## Ca2CoO4 (P21/c)
r2SCAN+U results
volume: 13 Å³ per atom

## Mg4Au2Ge (R-3m)
r2SCAN results
volume: 20 Å³ per atom

## Fe5CoPt4 (Pmmm)
r2SCAN results
volume: 14 Å³ per atom

## orthorhombic V4Mn3Ga (Pmmm, #47)
r2SCAN results
volume: 14 Å³ per atom

## trigonal Rb3As2Br9 (P-3m1, #164)
r2SCAN+rVV10 results
volume: 32 Å³ per atom

## tetragonal LaYO2Te (I4mm, #107)
r2SCAN results
volume: 21 Å³ per atom

## Li3Ca2US6 (C2/m)
r2SCAN results
volume: 21 Å³ per atom

## Sr2Ir2Ge (C2/c)
r2SCAN results
volume: 23 Å³ per atom

## tetragonal Ti2Rh5GaB2 (P4/mbm, #127)
r2SCAN results
volume: 13 Å³ per atom

## monoclinic Hf2S3 (C2/m, #12)
r2SCAN results
volume: 20 Å³ per atom

## triclinic BaPd(IO3)4 (P1, #1)
r2SCAN results
volume: 17 Å³ per atom
experiment: volume = 16.60 Å³/atom (293 K, diffraction)

## tetragonal Sr2AgAu4Al3 (P-4m2, #115)
r2SCAN results
volume: 22 Å³ per atom

## rhombohedral CaSn3Cl8 (R-3m, #166)
r2SCAN+rVV10 results
volume: 29 Å³ per atom

## orthorhombic Ca2VN3 (Cmc2_1, #36)
r2SCAN results
volume: 15 Å³ per atom
experiment: Ca2VN3 (C2/c): volume = 14.09 Å³/atom (293 K, diffraction)

## monoclinic Rb2H2Te (C2/c, #15)
r2SCAN+rVV10 results
volume: 30 Å³ per atom

## SrNb5O13 (Pbcm)
r2SCAN results
volume: 13 Å³ per atom